DFT results

* trigonal MoSSe [P-3m1, No. 164], two-dimensional crystal, 1 layer: PBE+D3(BJ) (remark: doubtful) ionization potential 5.2 eV
* orthorhombic Li2S (lithium sulfide) [Immm, No. 71], substitutional P impurity at the S site, under +3.6% of biaxial strain in the (110) plane, 1 in 16: HSE06@PBE theoretical widest gap near the Fermi level 2.213 eV, theoretical gap between filled and empty levels 1.308 eV, net spin moment of the cell 1 μB, largest spin moment on one atom 0.246 μB
* Tl2PbSnTe4 [C2/m]: PET-OMAD-S (machine-learned potential) volume 32 Å³ per atom
* K2PtCl6-type Cl6Rb2Ti: HSEsol theoretical band gap 3.5 eV
* orthorhombic GePt: DFT-PBE (remark: doubtful: it includes the strain energy of another functional's geometry) energy of formation -0.4 eV per atom [measured: formation enthalpy = -91 kJ/mol (by direct synthesis calorimetry)]
* trigonal TiCuAl intermetallic [P3m1, No. 156]: hybrid DFT (HSE06) theoretical band gap 0.0 eV
* rhombohedral CdGeSe2 [R3m, No. 160], two-dimensional crystal, 1 layer: rev-vdW-DF2 energy of formation -0.1 eV per atom
* cubic Pb4Se3Te [Pm-3m, No. 221]: PBEsol0 (remark: doubtful: it includes the strain energy of another functional's geometry) energy of mixing from PbSe and PbTe in the Fm-3m structure 33.33 meV/atom
* monoclinic GeN8Si2Sn3 [Pm, No. 6], substitutional Nb impurity at the Sn site (site 1 of 3), 1 in 6: MACE-MPA-0 (machine-learned potential) substitution energy -1.8 eV
* tetragonal Li2PSbZn2 [P-4m2, No. 115]: HSE06@PBE theoretical band gap 0.9 eV
* monoclinic Bi3SbTe6 [Pm, No. 6]: PBE+D3(BJ) volume 33 Å³ per atom
* Mo6SbS8 [R-3]: rev-vdW-DF2 (remark: doubtful) density of states within about 0.4 eV of the Fermi level 0.411 states/eV per atom
* hexagonal Re3S4Se4W [P-6m2, No. 187]: optB88-vdW density of states within about 0.4 eV of the Fermi level 0.578 states/eV per atom, largest spin moment on one atom 0.001 μB
* tetragonal GeO4Si(110) [I41md, No. 109], 6.5 Å film: CHGNet 0.3.0 (machine-learned potential) surface energy 0.7 J/m²
* orthorhombic CdHg2Te3 (cadmium mercury telluride) [Imm2, No. 44], (010) face, 20.7 Å film: HSE06+D3(BJ) electron affinity 4.4 eV
* cubic ZnCdAl4O8 (zinc cadmium aluminum oxide) [F-43m, No. 216], neutral missing Al atom, 28-atom cell: DFT (LDA) largest spin moment on one atom 0.460 μB
* GeSi5N8 [I-4], neutral Si vacancy (site 1 of 2), 28-atom cell, from the pure elements: DFT-PBE defect formation energy 10.1 eV
* hexagonal NbWTe4 (niobium tungsten telluride) [P-6m2, No. 187], neutral W antisite on the Te site (next to 3 W), 24-atom cell: DFT (LDA) density of states within about 0.4 eV of the Fermi level 0.597 states/eV per atom
* LiFe6Ge4 [R-3m], (0001) surface, 19.1 Å film: DFT-PBEsol density of states within about 0.2 eV of the Fermi level 0.755 states/eV per atom, largest spin moment on one atom 1.943 μB
* rhombohedral Hf2Mo2C3 (hafnium molybdenum carbide) [R3m, No. 160], neutral missing Hf atom (3-fold site), 28-atom cell: DFT (r2SCAN) mean outward shift of the defect site's first shell of neighbours -0.064 Å, largest shift of a host atom 0.166 Å
* Mg2Cd2HgTeSe4 [C2], (100) surface, 9.7 Å film: DFT (r2SCAN) mean distance to the nearest neighbour 2.574 Å, distance between the film's outermost nuclei 8.680 Å, shortest distance between two atoms 2.483 Å
* monoclinic CuP2 (copper phosphide) [P21/c, No. 14], substitutional Zn impurity at the Cu site, 1 in 8: DFT-PBEsol lattice constant a 5.771 Å, lattice constant b 4.794 Å, lattice constant c 7.418 Å, mean distance from the doped site to its 5 nearest neighbours 2.419 Å, change in volume per atom 1.131 %
* In10AlGaTe12 (indium aluminum gallium telluride), two-dimensional crystal: AM05 (remark: doubtful) electron affinity 3.7 eV
* tetragonal La2Ni2In intermetallic [P4/mbm, No. 127]: PET-OMat-S (machine-learned potential) volume 23 Å³ per atom